Calculated properties

1. AuNiPdSn (11-20) (space group P3m1, #156), 4.0 Å film: DFT-PBEsol surface energy γ 1.13 J m⁻²
2. RuAl (space group R-3m, #166): DFT-PBE volume 13.5 Å³/atom [lab value: RuAl (Pm-3m): volume = 13.39 Å³/atom (diffraction)]
3. Nb2N (space group P-3m1, #164): DFT-PBE a 3.134 Å, c 4.854 Å
4. SrAgCuSi (space group R3m), (11-20) surface, 4.2 Å film: DFT-PBEsol (remark: doubtful: it includes the strain energy of another functional's geometry) surface energy γ 1.07 J m⁻²
5. Co3Pd (100) (space group Imm2, #44), 3.9 Å film: DFT-PBE (remark: doubtful: it includes the strain energy of another functional's geometry) surface energy γ 2.32 J m⁻²
6. In3TeSeS (space group Cm), sheet, 3 layers: PBE+D3(BJ) (remark: doubtful) electron affinity χ 4.46 eV
7. SiGe (010) (space group Ama2, #40), 11.1 Å film, hydrogen-capped: SCAN calculated lowest direct band-gap energy E_dir 1.304 eV
8. Ta3GeSi5 (001) (space group C2, #5), 6.6 Å film: DFT-PBEsol (remark: doubtful: it includes the strain energy of another functional's geometry) surface energy γ 2.62 J m⁻²
9. Pd2GeSi (space group Pmn2_1, #31): PET-OMat-S (machine-learned potential) B_0 134 GPa
10. NiAl (space group R-3m), (10-10) surface, 4.7 Å film: DFT-PBEsol workfunction 4.41 eV [lab value: NiAl (CsCl structure (B2), Pm-3m): work function = 4.81 eV ((110) face, photoemission low-energy cutoff)]
11. orthorhombic BaI2 (010) (space group Pnma, #62), 5.4 Å film: DFT-PBE surface energy γ 0.03 J m⁻²
12. MgZnO2 (11-20) (space group P3m1, #156), 4.9 Å film: DFT-PBEsol electron affinity χ 3.50 eV
13. Sn2SSe3 (space group Pm, #6), nanosheet, 1 layer: HSE06@PBE (remark: doubtful) E_vac − E_VBM 6.44 eV
14. W3MoTe8 (space group Pm, #6): PBE+D3(BJ) volume 24.7 Å³/atom
15. ZnGeAsP (space group I2_12_12_1, #24): PBEsol+D3(BJ) reciprocal of the direction-averaged inverse hole effective mass 0.094 m_e
16. Ta2PdS6 (space group C2/m), sheet, 1 layer: rev-vdW-DF2 workfunction 5.68 eV